DFT results

HSE06+D3 gives monoclinic HfZrS2Se2 (space group No. 11) a computed smallest valence-to-conduction band gap at the same k-point of 1.405 eV.
HSE12 gives the (110) surface of SnPo (space group F-43m) (5.1 Å film) a computed smallest valence-to-conduction band gap at the same k-point of 1.754 eV.
DFT (r2SCAN) gives orthorhombic Ba3MgGe2(010) (space group No. 72) (film 7.7 angstroms in thickness) a computed smallest valence-to-conduction band gap at the same k-point of 0.366 eV.
HISS gives AgZnGaS3 (space group Cm) a computed smallest valence-to-conduction band gap at the same k-point of 2.447 eV.
HSE06@PBE predicts that alpha-Ga2O3 (space group No. 167) has a computed smallest valence-to-conduction band gap at the same k-point of 4.636 eV. Experimentally, it has a smallest direct gap of 5.32 eV (corundum).
WC predicts that monoclinic Cu2TeSe3 (space group No. 9) has a computed smallest valence-to-conduction band gap at the same k-point of 0.752 eV.
HSEsol gives hexagonal Cd3SSe2(10-10) (space group No. 186) (film 11.0 angstroms in thickness) a computed smallest valence-to-conduction band gap at the same k-point of 1.964 eV.
HSE06@PBE gives monoclinic SnGe4Te5(010) (space group No. 8) (film 4.2 angstroms in thickness) a computed smallest valence-to-conduction band gap at the same k-point of 0.802 eV.
HSE12s predicts that a sheet of monoclinic SnTeS4 (space group No. 10) (number of layers: 2) has a computed smallest valence-to-conduction band gap at the same k-point of 1.580 eV.
hybrid DFT (HSE06) predicts that tetragonal Cs2GeCl5Br(100) (space group No. 107) (film 3.7 angstroms in thickness) has a computed smallest valence-to-conduction band gap at the same k-point of 3.649 eV.
MS1 predicts that a sheet of AsP (space group P21/m) (4 layers) has a computed smallest valence-to-conduction band gap at the same k-point of 0.776 eV. Experimentally, bulk P0.5As0.5 (alloy, Cmce) has a band gap of 0.26 eV (absorption edge from polarised infrared reflection).
r2SCAN+D3(BJ) gives a sheet of rhombohedral GaTe (space group No. 166) (number of layers: 3) a computed smallest valence-to-conduction band gap at the same k-point of 1.328 eV. Measurements on GaTe (P63/mmc) find a smallest direct gap of 1.45 eV (film, optical transmission).
HSE06+D3 predicts that a sheet of orthorhombic WMoS3Se (space group No. 26) (number of layers: 3) has a computed smallest valence-to-conduction band gap at the same k-point of 1.528 eV.
hybrid DFT (HSE06) gives orthorhombic Sr3In2P4(001) (space group No. 58) (film 4.3 angstroms in thickness) a computed smallest valence-to-conduction band gap at the same k-point of 1.556 eV.
DFT (LDA) predicts that tetragonal CsK2AsO4(100) (space group No. 121) (film 15.9 angstroms in thickness) has a computed smallest valence-to-conduction band gap at the same k-point of 2.712 eV.
hybrid DFT (HSE06) predicts that beta-Ag2CdI4(101) (space group No. 121) (film 17.0 angstroms in thickness) has a computed smallest valence-to-conduction band gap at the same k-point of 3.180 eV.
HSE12s gives monoclinic Rb5Cl4I (space group No. 12) a computed smallest valence-to-conduction band gap at the same k-point of 4.948 eV.
hybrid DFT (HSE06) predicts that trigonal LaPbSbO6(11-20) (space group No. 149) (film 10.9 angstroms in thickness) has a computed smallest valence-to-conduction band gap at the same k-point of 3.254 eV.
hybrid DFT (HSE06) predicts that the (100) surface of SrCaSb (space group I4/mmm) (9.7 Å film) has a computed smallest valence-to-conduction band gap at the same k-point of 0.420 eV.
HSE06+D3 predicts that a sheet of monoclinic BiSb3Se4Te2 (space group No. 8) (number of layers: 2) has a computed smallest valence-to-conduction band gap at the same k-point of 1.190 eV.
r2SCAN+D3(BJ)-ATM gives monoclinic Hf2Zr3Se10 (space group No. 12) a computed smallest valence-to-conduction band gap at the same k-point of 0.815 eV.
hybrid DFT (HSE06) gives orthorhombic Ti2N2O(010) (space group No. 36) (film 12.0 angstroms in thickness) a computed smallest valence-to-conduction band gap at the same k-point of 3.220 eV.
HSE12 gives cubic Mg2RuH6(111) (space group No. 225) (film 15.2 angstroms in thickness) a computed smallest valence-to-conduction band gap at the same k-point of 4.959 eV.
DFT (PBEsol) predicts that a (010) film of CaZrO3 (about 10 Å thick (on the ordered crystal's own axes), with Zn for the outermost Ca) has a computed smallest valence-to-conduction band gap at the same k-point of 2.471 eV.
HISS+SOC predicts that rhombohedral Zn5S2SeTe2(11-20) (space group No. 160) (film 6.0 angstroms in thickness) has a computed smallest valence-to-conduction band gap at the same k-point of 3.184 eV.
DFT (LDA) gives a sheet of trigonal Hf3S5Te (space group No. 157) (1L) a computed smallest valence-to-conduction band gap at the same k-point of 1.307 eV.
AM05 gives orthorhombic YNbN2(100) (space group No. 62) (film 5.6 angstroms in thickness) (remark: doubtful: the gap is so narrow that the bands may be crossed or inverted) a computed smallest valence-to-conduction band gap at the same k-point of 0.308 eV.
DFT (LDA) predicts that a sheet of triclinic TaTe4I (space group No. 2) (number of layers: 2) has a computed smallest valence-to-conduction band gap at the same k-point of 0.608 eV.
HISS gives tetragonal K2PtH4 (space group No. 136) a computed smallest valence-to-conduction band gap at the same k-point of 4.824 eV.
hybrid DFT (HSE06) gives trigonal CdHgS2(11-20) (space group No. 156) (film 4.1 angstroms in thickness) a computed smallest valence-to-conduction band gap at the same k-point of 2.730 eV.
HISS predicts that a sheet of monoclinic LuSbI6 (space group No. 5) (number of layers: 3) has a computed smallest valence-to-conduction band gap at the same k-point of 3.532 eV.
HISS predicts that a (001) film of LaBiO4 (about 10 Å thick (on the ordered crystal's own axes)) has a computed smallest valence-to-conduction band gap at the same k-point of 2.622 eV.